Task: estimate the DFT (LDA) result for Ag<sub>3</sub>PdTi<sub>4</sub> (P4/mmm) (using the Sc<sub>4</sub>PdAg<sub>3</sub> cell parameters).
Answer: DOS near E<sub>F</sub> (about ±0.2 eV) 1.595 states/eV per atom, spin polarization P close to the Fermi level 2.33 % and maximum atom-resolved spin moment 0.643 μ_B

Q: What does TM give for Zn<sub>6</sub>Ta<sub>2</sub>Sc (P6/mmm)?
A: The atomic volume is 15.3 A^3/atom.

Task: estimate the DFT-r2SCAN result for LaCdSi (I41md).
Answer: atomic volume 25.2 A^3/atom

Q: What does r2SCAN+D3(BJ) give for SnCl<sub>3</sub> (C2/m) (at a pressure of 4 GPa) (remark: doubtful: the cells may differ in a second way, such as a distortion that only some of them made, so their differences needn't come from the stated change)?
A: The lowest ω<sub>opt</sub>(Γ) (< 0 if imaginary) is 27.25 cm^-1.

Task: estimate the PET-OMat-S (machine-learned potential) result for Ga<sub>4</sub>HgSb<sub>4</sub>Te (R3m) (+1% uniaxial deformation along [11-20]).
Answer: lowest ω<sub>opt</sub>(Γ) (< 0 if imaginary) 21.03 cm^-1

Task: estimate the DFT-r2SCAN result for InAlTe3 (P21/m).
Answer: heat of formation -0.46 eV/atom

Task: estimate the DFT-HSE06 result for wurtzite ZnS (P63mc) (at 4 GPa).
Answer: calculated direct gap E<sub>g</sub>,dir 3.533 eV
Experiment gives ZnS (2H, P63mc) at ambient pressure a band gap of 3.91 eV (2 K, gap at Gamma).

Q: What does DFT-PBEsol give for Pb5S3Se2 (R-3m)?
A: The atomic volume is 26.7 A^3/atom.

Task: estimate the DFT-r2SCAN result for In<sub>3</sub>PtIr<sub>2</sub>Mg<sub>3</sub> (P-62m).
Answer: heat of formation -0.42 eV/atom

Task: estimate the PET-OMAD-S (machine-learned potential) result for WYO<sub>4</sub> (Cmmm) (ε<sub>biax</sub> = -2% in the (001) plane).
Answer: atomic volume 12.6 A^3/atom

Task: estimate the DFT-r2SCAN result for Rh<sub>5</sub>Mg (P-62m).
Answer: DOS near E<sub>F</sub> (about ±0.2 eV) 1.148 states/eV per atom, Drude ħω_p (rms average over x, y and z) 3.392 eV, unscreened plasma energy in the basal plane 3.266 eV, intraband plasma energy for polarisation parallel to the c axis 3.631 eV, orientationally averaged ρλ figure of merit 14.22 10⁻¹⁶ Ω m² and (ρλ)_ab 15.11 10⁻¹⁶ Ω m²

Task: estimate the DFT-r2SCAN result for SnW<sub>3</sub> (Pm-3n).
Answer: heat of formation 0.39 eV/atom

Task: estimate the DFT-PBEsol result for CuPb<sub>2</sub>S<sub>3</sub> (Immm).
Answer: atomic volume 22.2 A^3/atom

Q: What does DFT-HSE06 give for ZrHfY<sub>2</sub>N<sub>2</sub>O<sub>4</sub> (C2)?
A: The calculated direct gap E<sub>g</sub>,dir is 4.165 eV.

Task: estimate the SevenNet-0 (machine-learned potential) result for SnFe<sub>2</sub>Ge (Fm-3m) (using the Fe<sub>2</sub>AlGe cell parameters).
Answer: lowest ω<sub>opt</sub>(Γ) (< 0 if imaginary) 103.5 cm^-1

Task: estimate the optB86b-vdW result for TiIrAl (P-62m).
Answer: heat of formation -0.88 eV/atom

Task: estimate the DFT-PBEsol result for CoLuH<sub>6</sub> (R-3m) (ε<sub>biax</sub> = +1.5% in the (0001) plane).
Answer: static relative permittivity 58.4

Q: What does MS2 give for zinc-blende lanthanum nitride?
A: The atomic volume is 21.6 A^3/atom.
As measured, LaN (Fm-3m) has a volume of 18.30 Å³/atom (diffraction).

Q: What does r2SCAN+SOC give for RhIr<sub>5</sub>Si<sub>4</sub> (C2/m) (ε<sub>biax</sub> = +2.4% in the (001) plane)?
A: The DOS near E<sub>F</sub> (about ±0.2 eV) is 0.221 states/eV per atom.

Task: estimate the DFT-PBEsol result for CuAu<sub>2</sub>FrSe<sub>2</sub> (C2/m) (remark: without LO-TO splitting).
Answer: maximum zone-center phonon frequency (no LO-TO splitting) 305 cm^-1

Q: What does rVV10 give for Pt<sub>2</sub>PdTeS<sub>4</sub>Se (P1) (remark: without LO-TO splitting)?
A: The maximum zone-center phonon frequency (no LO-TO splitting) is 299 cm^-1.

Q: What does DFT-r2SCAN give for Cd<sub>2</sub>PbRb<sub>2</sub>Se<sub>4</sub> (C2/m) (+2% uniaxial deformation along [010])?
A: The lowest ω<sub>opt</sub>(Γ) (< 0 if imaginary) is 29.64 cm^-1, the average high-frequency dielectric constant is 5.640 and the directionally averaged long-wavelength refractive index is 2.375.

Q: What does DFT-r2SCAN give for magnesium cyanamide (Pnma)?
A: The density ρ is 2.528 g cm⁻³, the average nearest-neighbour interatomic distance is 1.462 Å, the unit cell dimension a is 10.82 Å, the b lattice parameter is 3.261 Å, the unit-cell parameter c is 4.791 Å and the shortest distance between magnesium and a neighbouring atom is 2.180 Å.

Task: estimate the DFT-PBEsol result for Pt<sub>2</sub>FeCo (I-4m2) (remark: not the ground state).
Answer: net magnetic moment μ 0.44 μB/atom

Task: estimate the PET-OMat-S (machine-learned potential) result for RhZr<sub>2</sub>P (Amm2).
Answer: K<sub>0</sub> 152 GPa

Task: estimate the DFT (LDA) result for Al<sub>4</sub>Ir<sub>5</sub>Hf (P4/mmm).
Answer: calculated VBM–CBM gap 0.00 eV

Q: What does LDA (VWN) give for NbRh2Cu (P4/mmm)?
A: The DOS near E<sub>F</sub> (about ±0.2 eV) is 0.244 states/eV per atom and the mean Fermi speed is 4.876 10⁵ m/s.

Q: What does DFT-PBEsol give for Ga<sub>2</sub>InN<sub>2</sub>As (Imm2) (ε<sub>biax</sub> = -1.5% in the (001) plane)?
A: The atomic volume is 15.7 A^3/atom.

Task: estimate the DFT-PBEsol result for BaSr2Mg (P4mm).
Answer: heat of formation -0.03 eV/atom

Task: estimate the PET-OMat-S+D3(BJ) (machine-learned potential) result for RhAcH<sub>6</sub> (R-3m) (ε<sub>biax</sub> = -1% in the (0001) plane).
Answer: atomic volume 9.2 A^3/atom

Q: What does DFT-r2SCAN give for Cu<sub>2</sub>Sc<sub>2</sub>Ba<sub>3</sub>O<sub>5</sub>Te<sub>2</sub> (I4/mmm)?
A: The static relative permittivity is 21.8.

Task: estimate the DFT-PBEsol result for NiSrGe (P4/nmm).
Answer: lowest ω<sub>opt</sub>(Γ) (< 0 if imaginary) 56.39 cm^-1, ρ<sub>ph</sub>(300 K) in the ab plane 39.50 micro-ohm cm, ρ<sub>c</sub> (phonon-limited, 300 K) 95.00 micro-ohm cm, electron-phonon coupling strength λ 0.637 and electron mean free path at 300 K 3.342 nm